Computed values

Formula & Space group & System & measured & Theory & Remark & Result \\
\hline
MgHgSi2As3P & P1 & - & - & PBEsol & - & CBM effective mass 0.11 m_e \\
In2Al3P4As & Imm2 & - & - & r2SCAN+D3(BJ) & - & static relative permittivity 10.8 \\
InAl3S4 & P63mc & - & - & HSE06+D3(BJ) & - & calculated E_g (direct) 3.072 eV; harmonic mean of the directional hole effective masses 0.583 m_e; Hill shear modulus 23.58 GPa; Hill-averaged Young's modulus 59.03 GPa; C11 112.4 GPa; C12 33.36 GPa \\
zinc-blende BeS & F-43m & - & a = 4.85 Å (zincblende, 298 K), density = 2.36 g/cm³ (ZnS type) & r2SCAN & - & a-axis lattice constant 4.869 angstrom; density ρ 2.364 g/cc; average distance from each atom to its closest neighbor 2.108 angstrom; average distance from S to its 4 nearest neighbors 2.108 angstrom \\
antiperovskite Co3MgC & Pm-3m & - & - & LDA & - & volume per atom 10.1 A^3/atom \\
monoclinic wolframite-type cupric tungstate & - & +1% (010) biaxial strain & - & HSE06 & not the ground state; doubtful: two programs disagree under PBEsol & a-axis lattice constant 4.780 angstrom; b-axis lattice constant 5.464 angstrom; cell parameter along the c axis 5.137 angstrom; average distance from each atom to its closest neighbor 1.855 angstrom; shortest W–neighbor distance in the first coordination shell 1.764 angstrom; longest W bond length in the first coordination shell 2.132 angstrom \\
VAu4 & C2/m & - & VAu4 (I4/m): ordered moment = 1 μB (for V, pulsed-field magnetization) & HSEsol & - & DOS near E_F (about ±0.4 eV) 0.218 states/eV per atom; maximum spin magnetic moment on a single atom 2.506 μ_B \\
LaCu2Ga3 & P6/mmm & - & - & HSE06 & - & bulk modulus B 90 GPa \\
Lu4CS3 & I4/mmm & - & - & PBEsol & without LO-TO splitting & maximum zone-center phonon frequency (no LO-TO splitting) 504 cm⁻¹ \\
Cs2NaLiZn2O4 & Cm & - & - & MACE-MPA-0 (machine-learned potential) & - & formation energy from the elements -1.46 eV atom⁻¹ \\
FeAsS4 & C2/m & - & - & rVV10 & not the ground state & volume per atom 18.9 A^3/atom \\
Bi2Te3-type indium sesquitelluride & - & +1.2% [0001] uniaxial strain & - & LDA+SOC & - & DOS near E_F (about ±0.2 eV) 0.357 states/eV per atom \\
PbGe2Si5 & P3m1 & - & - & PET-OMat-S (machine-learned potential) & - & Hill shear modulus 27.54 GPa; Hill-averaged Young's modulus 72.13 GPa; C11 108.7 GPa; C12 39.22 GPa; C13 46.04 GPa; C33 89.73 GPa \\
Ca4In & I4/m & - & - & r2SCAN & doubtful & DOS near E_F (about ±0.2 eV) 0.829 states/eV per atom \\
ZnRhF6 & R-3 & +1.6% (0001) biaxial strain & - & r2SCAN & - & magnetization M 0.12 μB per atom \\
YLu3Sb2S2 & Cm & - & - & SevenNet-0 (machine-learned potential) & - & Hill shear modulus 26.52 GPa; Hill-averaged Young's modulus 71.28 GPa; VRH Poisson's ratio 0.344; longitudinal sound speed in the polycrystalline material 3.736 km/s; S-wave velocity of the polycrystalline material 1.823 km/s; Debye temperature from elastic constants 211.4 K \\
Sc2NiAs & Amm2 & -3% biaxial strain in (001), no Poisson relaxation & - & SCAN+rVV10 & - & DOS near E_F (about ±0.2 eV) 0.522 states/eV per atom; mean Fermi speed 3.140 10⁵ m/s; strain-induced change in total energy 32.50 meV per atom; mean in-plane stress σ_∥ (positive = tensile) -9.353 GPa \\
CuGa2AsS2 & I-4m2 & - & - & PBEsol & - & bulk modulus B 79 GPa \\
Ni2AuCu3 & P4/mmm & - & - & EAM (force field) & doubtful: it relaxed to a cell whose proportions differ from the given one's by over 8% & min. optical phonon freq. at Γ (imag. as negative) 89.33 cm⁻¹ \\
WVTe4 & P-6m2 & - & - & revTPSS & - & maximum spin magnetic moment on a single atom 0.980 μ_B \\
Pb3SnO6 & R-3 & - & - & DD-RSH-CAM & - & calculated E_g 2.08 eV \\
Ga5AlP5As & P3m1 & - & - & MS0 & - & formation energy from the elements -0.46 eV atom⁻¹ \\
Sc3GaSe4Te2 & C2 & - & - & BEEF-vdW & doubtful: the cell and its end members may not have kept one structure & excess enthalpy over a mechanical mixture of Immm Sc2Se2Te and Immm Ga2Se2Te 45.30 meV per atom \\
Cd2Sn3O8 & C2/m & - & - & r2SCAN+D3(BJ) & - & static relative permittivity 9.9 \\
AuNi3 & Pm-3m & - & Ni0.75Au0.25 (alloy, Fm-3m): saturation moment per atom = 0.32 μB (quenched solid solution, from saturation magnetisation extrapolated to 0 K) & r2SCAN & - & magnetization M 0.54 μB per atom \\
LaYH4 & P4/nmm & SL with (m, n) = (2, 2) & - & SevenNet-l3i5 (machine-learned potential) & - & volume per atom 13.4 A^3/atom \\
Ba2SnPbO6 & C2/m & - & - & HSEsol & doubtful: the cell and its end members may not have kept one structure & excess enthalpy over a mechanical mixture of Imma BaPbO3 and Imma BaSnO3 8.364 meV per atom \\
TaPt5 & P2/m & - & - & r2SCAN+SOC & - & DOS near E_F (about ±0.4 eV) 0.662 states/eV per atom \\
IrGa2 & Fm-3m & - & - & rMGGAC & - & DOS near E_F (about ±0.2 eV) 0.440 states/eV per atom; mean Fermi speed 8.707 10⁵ m/s \\
Pt2CuAl & P4/mmm & - & - & AM05 & - & DOS near E_F (about ±0.2 eV) 0.188 states/eV per atom; mean Fermi speed 5.822 10⁵ m/s \\
scandium orthovanadate & Cmcm & - & ScVO4 (I41/amd): volume = 11.72 Å³/atom (diffraction) & PET-OMAD-S (machine-learned potential) & - & volume per atom 12.9 A^3/atom \\
Cu3Ni3Sn2 & Fmmm & - & - & PBEsol & - & min. optical phonon freq. at Γ (imag. as negative) 61.43 cm⁻¹ \\